First-principles data

Task: estimate the Boltzmann equation in PET-MAD, on a structure that the potential relaxed and DFT didn't result for Ba2CdAs2 [Ibam, no. 72] (temperature: 300).
Answer: Tr(κ_L)/3 at 300 K (BTE, ML interatomic potential) 0.85 W m⁻¹ K⁻¹, largest principal value of the lattice thermal conductivity tensor at 300 K (machine learning interatomic potential, phonon BTE) 1.09 W m⁻¹ K⁻¹, lowest directional lattice thermal conductivity at 300 K from the Boltzmann transport equation with a machine-learning interatomic potential 0.61 W m⁻¹ K⁻¹, max/min LTC anisotropy at 300 K (MLIP-BTE) 1.79, isotopically pure mean κ_L at 300 K (MLIP, BTE) 0.85 W m⁻¹ K⁻¹ and mean ratio of phonon linewidth to phonon frequency at 300 K from the Boltzmann equation with MLIP force constants 4.5 %

Task: estimate the r2SCAN result for RbAu [P212121, no. 19].
Answer: D_calc 6.84 g/cm^3, E_hull (compound itself excluded from the hull) 18 meV atom⁻¹ and cohesive energy E_c 2.40 eV per atom
Experimentally, RbAu (CsCl type, Pm-3m) has a density of 6.78 g/cm³.

Task: estimate the r²SCAN+rVV10 result for SnO [Cmce, no. 64].
Answer: total magnetic moment per atom 0.00 Bohr magnetons per atom

Task: estimate the r2SCAN result for Na3As-type Na3P.
Answer: volume 23.2 Å³ per atom
Measurements on it find a volume of 23.32 Å³/atom (165 K, diffraction).

Q: What does r2SCAN give for Na4BaSb2 [R-3m, no. 166]?
A: The E_form is -0.78 eV per atom.

Task: estimate the r²SCAN+rVV10 result for LiCa2CuBi4 [P-4m2, no. 115].
Answer: volume 25.9 Å³ per atom

Task: estimate the HSE06 result for TaReO6 [R3].
Answer: theoretical band-gap energy 2.73 eV

Q: What does G0W0 with spin-orbit coupling give for CsGaSbBr7 [Cm]?
A: The theoretical band-gap energy is 4.47 eV.

Task: estimate the HSE06 result for TlAsO3 [R-3, no. 148].
Answer: volume 18.3 Å³ per atom

Task: estimate the HSE06 result for Th2PON [P3m1, no. 156].
Answer: theoretical direct gap E_g^dir 2.18 eV and D_calc 9.13 g/cm^3

Q: What does r²SCAN+rVV10 give for Ag2ZnCl6 [C222, no. 21]?
A: The E_form is -0.84 eV per atom.

Task: estimate the a calculation of effective masses (r²SCAN on HSE06+D3's structure, without spin-orbit coupling) result for GaSiSe [R-3m, no. 166].
Answer: mean hole effective mass m_h* 0.27 mₑ, conduction-band density of states effective mass 1.13 mₑ, lightest principal electron mass 0.33 mₑ, electron effective mass in the heaviest direction 0.33 mₑ, energy of the next band above the CBM at the same k-point, relative to the CBM 0.54 eV and hole density-of-states effective mass 0.47 mₑ

Task: estimate the r2SCAN result for NaLiBe2F6 [C2/c].
Answer: total magnetic moment per atom 0.00 Bohr magnetons per atom

Task: estimate the r2SCAN result for Ba3Ti2O7 [I4/mmm].
Answer: theoretical E_P at the smallest direct gap 0.42 eV

Q: What does r2SCAN give for ZrV2O7 [R-3]?
A: The ε(0) is 14.0.
In the lab, ZrV2O7 (Pa-3) shows a static permittivity of 15.8 (ceramic, 298 K, above 10 MHz, excluding ionic relaxation and grain-boundary polarisation).

Task: estimate the HSE06 result for ScSiTe3 [P-31m].
Answer: theoretical band-gap energy 1.24 eV

Task: estimate the PBE result for LuCuHgSe3 [R3m].
Answer: D_calc 7.29 g/cm^3, E_hull (compound itself excluded from the hull) 81 meV atom⁻¹, cohesive energy E_c 3.39 eV per atom and total density of states (TDOS) at E_F 0.05 per eV per atom

Q: What does optB86b-vdW give for Sn(NH2)I [Immm, no. 71]?
A: The D_calc is 3.88 g/cm^3 and the E_hull (compound itself excluded from the hull) is 24 meV atom⁻¹.

Task: estimate the r²SCAN+rVV10 result for RbBr2Cl [R3m, no. 160].
Answer: theoretical E_P at the smallest direct gap 0.01 eV

Task: estimate the r²SCAN+D4 result for Mo2AsTeSe3 [P-3m1, no. 164].
Answer: D_calc 6.61 g/cm^3 and E_hull (compound itself excluded from the hull) 33 meV atom⁻¹

Task: estimate the r2SCAN result for Ca2HoSbO6 [Pc].
Answer: shear modulus μ 67 GPa and Young's modulus 173 GPa

Task: estimate the r2SCAN result for Zn2BeSi2O7 [P-421m, no. 113].
Answer: E_form -2.40 eV per atom

Task: estimate the r2SCAN result for Ca2ZnP2 [Ibam, no. 72].
Answer: theoretical direct gap E_g^dir 1.14 eV

Q: What does r²SCAN+rVV10 give for rhombohedral Al4C3 [R-3m]?
A: The E_form is -0.23 eV per atom.
Measurements on Al4C3 (R-3m) find a formation enthalpy of -51.6 kcal/mol, or -0.32 eV/atom (298 K).